GW (G0W0 from r²SCAN) gives GaIn<sub>2</sub>F<sub>5</sub> [I4mm] (under uniaxial strain of +2% in the [110] direction, other dimensions fixed) a theoretical band gap of 4.96 eV.
r²SCAN0 gives ThSrCl<sub>6</sub> [R-3] a volume of 32.6 Å³ per atom.
GFN1-xTB (tight binding) gives SiGe4C [P3m1] (at 3 GPa) a volume of 19.7 Å³ per atom.
BEEF-vdW gives SnSiSSe<sub>3</sub> [P3m1] a hole mass (harmonic mean over directions) of 0.486 m_e.
HSE06+D3(BJ) predicts that ScGeTe<sub>3</sub> [P-31m] (remark: without LO-TO splitting) has a top optical phonon of 314 cm⁻¹.
BLYP gives InAl<sub>3</sub>As<sub>4</sub> [P-43m] (pressure: 1.5 GPa) (remark: doubtful) a static permittivity of 13.3.
PBEsol gives Al<sub>4</sub>Pt<sub>2</sub>Co [R-3m] (under biaxial strain of +2.4% in the (0001) plane, other dimensions fixed) a lowest optical phonon at the zone centre (negative if imaginary) of 70.98 cm⁻¹.
PBEsol predicts that Zn<sub>3</sub>RuCdCa [R3m] has a volume of 16.8 Å³ per atom.
r2SCAN gives NiCoZrSi<sub>2</sub> [I-4m2] (uniaxial strain ε = -1% along [001]) a volume of 13.5 Å³ per atom.
r2SCAN gives Hg<sub>3</sub>MgSeTe<sub>3</sub> [Amm2] an energy of formation of -0.41 eV per atom.
PBEsol predicts that BiHgNa<sub>2</sub> [Cmcm] has an energy of formation of -0.26 eV per atom.
r2SCAN gives AlCoRu [Cmcm] a density of states within about 0.2 eV of the Fermi level of 0.632 states/eV per atom, a spin polarisation near the Fermi level of -44.28 % and a largest spin moment on one atom of 2.101 μB.
PBEsol predicts that AlScO<sub>3</sub> [R-3] (constrained to the GaAlO<sub>3</sub> lattice) has a theoretical band gap of 4.74 eV.
MS2 gives ScMgAl [Imma] a density of states within about 0.2 eV of the Fermi level of 0.869 states/eV per atom.
HSE06 predicts that CaLaPdAu [Amm2] (remark: doubtful: it includes the strain energy of another functional's geometry) has an energy of formation of -0.85 eV per atom.
r2SCAN predicts that Ga<sub>4</sub>Mn [Im-3m] (-1% (111) biaxial strain) has a theoretical band gap of 0.00 eV. When unstrained Ga4Mn (Im-3m) is measured, the band gap is 0 eV (a metal, no gap).